[GGA-PBEsol] matlockite-type BaFBr (P4/nmm): cell volume per atom = 24.4 Å^3/atom [expt.: volume = 25.20 Å³/atom (diffraction)]
[GGA-PBEsol] Co₃Ge₃PdSi (Cm, No. 8): cell volume per atom = 13.3 Å^3/atom